First-principles data

* NbWTe4, two-dimensional structure: DFT-PBE electronic density of states near the Fermi level (within about 0.2 eV) 0.666 states/eV per atom
* B2 ZrRu in Pm-3m, at 8 GPa: DFT-r2SCAN electronic density of states near the Fermi level (within about 0.2 eV) 0.255 states/eV per atom
* GeSi2C2 in R3m, at 1 GPa: GFN1-xTB (tight binding) (remark: doubtful: it relaxed to a cell whose proportions differ from the given one's by over 8%) electronic density of states near the Fermi level (within about 0.2 eV) 0.327 states/eV per atom
* Ge3C in P3m1: RPBE electronic density of states near the Fermi level (within about 0.2 eV) 0.166 states/eV per atom
* 2H-BaCoO3 in P63/mmc, (0001) in-plane biaxial strain of -1%: DFT-PBEsol electronic density of states near the Fermi level (within about 0.2 eV) 0.473 states/eV per atom, electron spin polarization in an energy window around EF -93.75 %, maximum spin magnetic moment on a single atom 0.788 μB, energy relative to the unstrained structure 2.132 meV/atom, average of the two in-plane principal stresses (tension taken as positive) -2.392 GPa; vs lab value: unstrained BaCoO3 (hexagonal, chains of face-sharing CoO6 octahedra, P63/mmc): ordered moment = 0.53 μB (for Co, neutron powder diffraction)
* Na2Cl3 in R-3c: PBE+D3(BJ) electronic density of states near the Fermi level (within about 0.2 eV) 0.780 states/eV per atom
* RbLiCu2Br6 in I-4m2, at 1.5 GPa: DFT-PBEsol electronic density of states near the Fermi level (within about 0.2 eV) 0.241 states/eV per atom
* LiCaAuAl in F-43m: WC electronic density of states near the Fermi level (within about 0.2 eV) 0.469 states/eV per atom, ⟨vF⟩ 5.234 10⁵ m/s
* RuRhCo2 in P3m1, +1.5% biaxial strain in the (0001) plane: DFT-PBE electronic density of states near the Fermi level (within about 0.2 eV) 1.063 states/eV per atom, ⟨vF⟩ 3.564 10⁵ m/s, electron spin polarization in an energy window around EF -11.86 %, maximum spin magnetic moment on a single atom 1.779 μB
* GeTaCSn in Pmm2, at 15 GPa: DFT-PBE electronic density of states near the Fermi level (within about 0.2 eV) 0.481 states/eV per atom
* CoAl2 in P-3m1, at 4 GPa: DFT (LDA) electronic density of states near the Fermi level (within about 0.2 eV) 0.649 states/eV per atom, electron spin polarization in an energy window around EF 1.62 %, maximum spin magnetic moment on a single atom 0.180 μB
* CoPd3GeSi3 in Pm, +2% biaxial strain in the (001) plane, other dimensions held: DFT-PBE electronic density of states near the Fermi level (within about 0.2 eV) 0.319 states/eV per atom, energy relative to the unstrained structure 11.54 meV/atom, average of the two in-plane principal stresses (tension taken as positive) 5.945 GPa